LuBi2FeO6 [R-3] (at 20 GPa) was studied in DFT (PBEsol), where its magnetization M equals 0.10 μB/atom.
TiPSe$_3$ [R-3] was studied in PBE+D3(BJ), where its magnetization M equals 0.19 μB/atom.
Within DFT (PBEsol), MnTa$_2$NbO$_8$ [Imm2] (remark: not the ground state) is found to have a magnetization M of 0.34 μB/atom.
Within WC, La$_2$RuVO$_6$ [P4/mmm] (remark: doubtful) is found to have a magnetization M of 0.11 μB/atom.
cubic Fe4MgNiO8 [F-43m, cubic] was studied in DFT (PBEsol) (remark: doubtful), where its magnetization M equals 0.43 μB/atom. In experiments on Fe4MgNiO8 (alloy, Fd-3m), the saturation moment per atom is 0.2132 μB (nanostructure, 5 K, SQUID saturation magnetization).
Within DFT (PBEsol), VPbO$_4$ [Cmmm] (lattice fixed to that of VSnO$_4$) is found to have a magnetization M of 0.15 μB/atom.
FeCoMnNi [Pmmm] was studied in DFT (PBEsol), where its magnetization M equals 1.04 μB/atom. Experiment gives FeCoMnNi (fcc, Fm-3m) a saturation moment per atom of 0.19 μB (as-cast, not at 0 K).
Within DFT (PBE), HfFeIn [P2$_1$/m] is found to have a magnetization M of 0.00 μB/atom.
Within DFT (PBEsol), CoAu$_2$Cu [C2/m] is found to have a magnetization M of 0.43 μB/atom.
Fe$_9$Pt$_2$Pd [P4/mmm] was studied in DFT (PBEsol), where its magnetization M equals 2.13 μB/atom.
Within DFT (PBEsol), CoZnTe$_2$ [P3m1] ((11-20) in-plane biaxial strain of +1.5%) is found to have a magnetization M of 0.52 μB/atom.
La$_4$MnOS$_6$ [P6$_3$mc] was studied in DFT-LDA (remark: not the ground state), where its magnetization M equals 0.42 μB/atom.
Within DFT (PBE), cobalt monoxide (CoO) [P4$_2$/mmc] is found to have a magnetization M of 0.25 μB/atom.
Within r2SCAN meta-GGA, VNbO4 [Cmmm] (spins alternating (110) planes) is found to have a magnetization M of 0.00 μB/atom.
Within r2SCAN+rVV10, Ti$_3$Ag$_5$ [P4/mmm] (lattice fixed to that of Ti$_3$Pd$_5$) is found to have a magnetization M of 0.32 μB/atom.
Within PBE+U, Eu$_2$Cd$_2$SiP [Pmmn] is found to have a magnetization M of 2.41 μB/atom.
Within r2SCAN meta-GGA, TiCo [Pm-3m] (pressurized to 4 GPa) (remark: doubtful) is found to have a magnetization M of 0.45 μB/atom.
CuIn$_2$GeO$_6$ [P-6m2] was studied in r2SCAN meta-GGA, where its magnetization M equals 0.12 μB/atom.
Within DFT (PBE), Ruddlesden–Popper potassium tetrafluoronickelate is found to have a magnetization M of 0.00 μB/atom.
Within r2SCAN+rVV10, rutile VO2 [P42/mnm] (-2% uniaxial strain along [001]) is found to have a magnetization M of 0.33 μB/atom.
Within DFT (PBEsol), CdFeO$_2$ [P4/mmm] is found to have a magnetization M of 0.81 μB/atom.
Within DFT (PBE), VTi$_2$ZrN$_4$ [P2/m] (+2% biaxial strain in (010), no Poisson relaxation) is found to have a magnetization M of 0.12 μB/atom.
Within r2SCAN meta-GGA, FeNO$_4$ [Cmcm] is found to have a magnetization M of 0.00 μB/atom.
Within DFT (PBE), FeCoNi [Imm2] ((001) in-plane biaxial strain of +3%) is found to have a magnetization M of 1.65 μB/atom. When unstrained Fe0.333Co0.333Ni0.333 (alloy, Fm-3m) is measured, the saturation moment per atom is 1.702 μB (5 K, SQUID magnetometry).
MnFePtPd [Pmmm] was studied in DFT-LDA (remark: not the ground state), where its magnetization M equals 1.43 μB/atom.
Pb$_3$SnRu$_2$O$_9$ [P4/mmm] ((100) in-plane biaxial strain of +2%) was studied in DFT (PBEsol), where its magnetization M equals 0.24 μB/atom.
La$_4$CoO$_7$ [C2/m] was studied in r2SCAN meta-GGA, where its magnetization M equals 0.00 μB/atom.
Ce$_2$RuFeSi$_2$ [P-4m2] was studied in DFT-LDA, where its magnetization M equals 0.03 μB/atom.
Pb2TiRuO6 [I4/m] (-0.8% uniaxial strain along [001]) was studied in DFT (PBEsol), where its magnetization M equals 0.20 μB/atom.
CdMnTe$_2$ [Cm] (+3% [100] uniaxial strain, lateral dimensions fixed) was studied in DFT (PBEsol), where its magnetization M equals 0.00 μB/atom.
Within DFT-LDA, RuNbO$_4$ [Cmmm] is found to have a magnetization M of 0.00 μB/atom.
hcp cobalt [P6$_3$/mmc] (+1.6% biaxial strain in (0001), no Poisson relaxation) was studied in PW91, where its magnetization M equals 1.56 μB/atom. In the lab, unstrained Co (P63/mmc) shows a saturation moment per atom of 1.72 μB (bulk).